{"compound": "cubic ferric oxyhydroxide", "space_group": "P2₁3", "method": "r²SCAN+U", "maximum local moment m_max [Bohr magnetons]": 3.96, "μ0M [T]": 0.00, "energy advantage of parallel spin alignment over the best alternative arrangement [meV per magnetic atom]": -151, "lab value": "FeO(OH) (α (goethite), Pnma): ordered moment 4 μB (for Fe); FeO(OH) (goethite, Pnma): saturation magnetisation 0.0025 T (weak parasitic ferromagnetism, approximate)"}
{"compound": "monoclinic NaCrF₃", "space_group": "C2/c", "method": "r²SCAN+rVV10", "maximum local moment m_max [Bohr magnetons]": 3.08, "μ0M [T]": 0.00, "energy advantage of parallel spin alignment over the best alternative arrangement [meV per magnetic atom]": -2}
{"compound": "cubic LiMnN", "space_group": "F4̄3m", "method": "r²SCAN", "maximum local moment m_max [Bohr magnetons]": 3.74, "μ0M [T]": 0.00, "energy advantage of parallel spin alignment over the best alternative arrangement [meV per magnetic atom]": -404}
{"compound": "orthorhombic KCuCoSe₂", "space_group": "Cccm", "method": "r²SCAN", "maximum local moment m_max [Bohr magnetons]": 2.19, "μ0M [T]": 0.00, "energy advantage of parallel spin alignment over the best alternative arrangement [meV per magnetic atom]": -119}
{"compound": "NaCoSbO4", "space_group": "Imma", "method": "r²SCAN+U", "maximum local moment m_max [Bohr magnetons]": 2.52, "μ0M [T]": 0.00, "energy advantage of parallel spin alignment over the best alternative arrangement [meV per magnetic atom]": -8}
{"compound": "rhombohedral Li₃RuRh", "space_group": "R3m", "method": "r²SCAN", "remark": "the magnetic order is undecided", "maximum local moment m_max [Bohr magnetons]": 0.78, "μ0M [T]": 0.08, "magnitude of the spin polarisation of the Fermi-level density of states [%]": 19, "energy advantage of parallel spin alignment over the best alternative arrangement [meV per magnetic atom]": 1}
{"compound": "monoclinic BaFeO₃", "space_group": "Cm", "method": "r²SCAN+U", "maximum local moment m_max [Bohr magnetons]": 3.75, "μ0M [T]": 0.00, "energy advantage of parallel spin alignment over the best alternative arrangement [meV per magnetic atom]": -37, "lab value": "BaFeO3 (cubic perovskite, Pm-3m): saturation moment per atom 0.7 μB (powder, in a saturating field, magnetisation)"}
{"compound": "Rb3GdO3", "space_group": "Cmce", "method": "r²SCAN", "maximum local moment m_max [Bohr magnetons]": 6.79, "μ0M [T]": 0.00, "energy advantage of parallel spin alignment over the best alternative arrangement [meV per magnetic atom]": -1}
{"compound": "monoclinic Ag₄Mg₂Ni₃O₈", "space_group": "P2/m", "method": "r²SCAN", "remark": "the magnetic order is undecided", "maximum local moment m_max [Bohr magnetons]": 1.52, "μ0M [T]": 0.11, "magnitude of the spin polarisation of the Fermi-level density of states [%]": 70, "energy advantage of parallel spin alignment over the best alternative arrangement [meV per magnetic atom]": 1}
{"compound": "NaNiO2", "space_group": "C2/c", "method": "HSE", "maximum local moment m_max [Bohr magnetons]": 0.88, "μ0M [T]": 0.30, "energy advantage of parallel spin alignment over the best alternative arrangement [meV per magnetic atom]": 0.0, "lab value": "NaNiO2 (monoclinic Jahn-Teller distorted layered structure, C2/m): ordered moment 1 μB (powder, for Ni, neutron diffraction)"}
{"compound": "cubic YCo₄In", "space_group": "F4̄3m", "method": "r²SCAN", "maximum local moment m_max [Bohr magnetons]": 1.86, "μ0M [T]": 0.85, "magnitude of the spin polarisation of the Fermi-level density of states [%]": 54, "energy advantage of parallel spin alignment over the best alternative arrangement [meV per magnetic atom]": 33}
{"compound": "PdTiF6", "space_group": "R-3", "method": "r²SCAN", "maximum local moment m_max [Bohr magnetons]": 1.45, "μ0M [T]": 0.00, "energy advantage of parallel spin alignment over the best alternative arrangement [meV per magnetic atom]": -9}